Computed values

| compound | space group | system | functional | remark | result | expt. |
|---|---|---|---|---|---|---|
| Ir4Ni2AlIn5 | I4/mmm | - | DFT-LDA | - | atomic volume 15.2 Å³ per atom | - |
| ordered Cd$_{0.5}$Zn$_{0.5}$S$_{0.5}$Se$_{0.5}$ | Pmm2 | +2.4% biaxial strain in the (001) plane | HSE | - | theoretical band gap 2.03 eV | Cd0.5Zn0.5S0.5Se0.5 (wurtzite, P63mc): band gap 2.43 eV (film, 300 K, optical transmission) |
| Bi2AlGaO6 | Cm | - | HSE | - | theoretical band gap 3.41 eV | - |
| Ca1 Mg1 O2 | R3m | at 4 GPa | CAM-B3LYP | - | theoretical band gap 7.95 eV | - |
| P4 Sr1 Zn2 | I4/mmm | - | r²SCAN | - | E$_{form}$ -0.32 eV per atom | - |
| LaAgGa2Al | I-4m2 | - | BEEF-vdW | - | atomic volume 21.1 Å³ per atom | - |
| In3AlP2As2 | C2 | - | DFT-LDA | - | E$_{form}$ -0.30 eV per atom | - |
| L12 TiIr3 | Pm-3m | - | HSE | - | density of states within about 0.4 eV of the Fermi energy 0.524 states/eV per atom | - |
| Sr2K2AsPO8 | Amm2 | on the lattice of Sr2Ag2AsPO8 | AM05 | - | theoretical band gap 4.37 eV | - |
| Cd1 Mg1 S3 Zn1 | R3m | -1% uniaxial strain along [11-20] | optB88-vdW | - | theoretical minimum direct band gap 1.632 eV | - |
| ordered SrLuCuSe$_{1.5}$S$_{1.5}$ | Cm | +1.5% uniaxial strain along [010] | HSE03+SOC | - | theoretical minimum direct band gap 2.104 eV | - |
| AgAl2S3I | Cm | - | GGA-PBEsol | without LO-TO splitting | top zone-centre optical mode 454 cm^-1 | - |
| RaAlO6I | P312 | - | HSEsol | - | theoretical minimum direct band gap 4.644 eV | - |
| Al1 Ta8 | I4/mmm | +1% biaxial strain in the (001) plane, other dimensions held | EAM (force field) | - | energy difference ΔE with respect to the unstrained lattice 4.047 meV/atom; mean biaxial stress (tension positive) 3.522 GPa | - |
| Co4 Rh1 Ta1 | F$\bar{4}$3m | - | r²SCAN | doubtful | longitudinal acoustic velocity (polycrystalline average) 5.434 km/s; speed of sound (shear waves, polycrystal) 2.687 km/s; θ$_D$ from the mean sound velocity 388.9 K | - |
| Li4 Pb1 Rh4 Si3 | I4mm | - | DFT-LDA | doubtful: it includes the strain energy of another functional's geometry | E$_{form}$ -0.57 eV per atom | - |
| As1 Bi3 S3 Te3 | Pm | - | DFT-LDA | - | theoretical minimum direct band gap 0.402 eV | - |
| ordered Ag$_2$AuTa$_{0.5}$Nb$_{0.5}$Se$_4$ | P$\bar{4}$m2 | - | r²SCAN | - | D$_{calc}$ 6.130 g/cm^3; mean NN distance 2.532 Å; lattice parameter a 8.832 Å; unit-cell parameter c 6.012 Å; average distance between Se and its 4 nearest neighbours 2.582 Å | - |
| TaPtCu4 | F-43m | - | GGA-PBEsol | - | compression modulus 223 GPa | - |
| Cd1 O6 Pb1 Te1 | P312 | - | SevenNet-l3i5 (machine-learned potential) | - | compression modulus 95 GPa | - |
| B4 W1 Zr1 | Immm | - | HSE | without LO-TO splitting | top zone-centre optical mode 878 cm^-1 | - |
| Al1 Cd1 Ga1 S1 Se3 | P1 | - | r²SCAN | - | mean electronic dielectric constant ε$_∞$ 5.711; long-wavelength refractive index n$_∞$ averaged over polarisation directions 2.390 | - |
| stannite Cu$_2$HgGeS$_4$ | - | +1% biaxial strain in the (110) plane | HSE | - | theoretical band gap 1.16 eV | unstrained Cu2HgGeS4 (high-temperature orthorhombic, Pmn21): band gap 1.6 eV |
| Cs3 F1 H2 | Immm | - | PBEsol+D3(BJ) | - | E$_{form}$ -1.28 eV per atom | - |
| Pt1 Si1 Ti1 | P$\bar{6}$2m | - | HSEsol | doubtful: it includes the strain energy of another functional's geometry | relative energy E$_{rel}$ (reference: Pnma structure) 56.88 meV/atom | - |
| Ni1 Sn1 | P6/mmm | - | HSE | without LO-TO splitting | top zone-centre optical mode 262 cm^-1 | - |
| ordered Ba$_{0.25}$Ca$_{0.75}$ZnGe | C2/m | -0.8% uniaxial strain along [001] | PET-OMAD-S (machine-learned potential) | - | lowest zone-center optical phonon frequency (negative if imaginary) 53.39 cm^-1 | - |
| O5 Ta2 | Pmmn | +4.5% biaxial strain in the (001) plane, other dimensions held | SevenNet-l3i5+D3(BJ) (machine-learned potential) | - | energy difference ΔE with respect to the unstrained lattice 87.14 meV/atom; mean biaxial stress (tension positive) 19.80 GPa | - |
| Cd2 Hg1 Mg3 S6 | P3m1 | - | PET-MAD-S 1.6 (machine-learned potential) | - | E$_{form}$ -1.15 eV per atom | - |
| Ba2RuRhGe2 | P-4m2 | +1% uniaxial strain along [100], other dimensions held | HSE | - | lowest zone-center optical phonon frequency (negative if imaginary) 63.39 cm^-1 | - |
| Cr3Si | Pm-3n | - | DFT-LDA | - | atomic volume 10.9 Å³ per atom | volume 11.81 Å³/atom (diffraction) |
| Pt1 Sn1 Ti1 | F$\bar{4}$3m | on the lattice of TiPtGe | HSE | - | theoretical band gap 1.53 eV | - |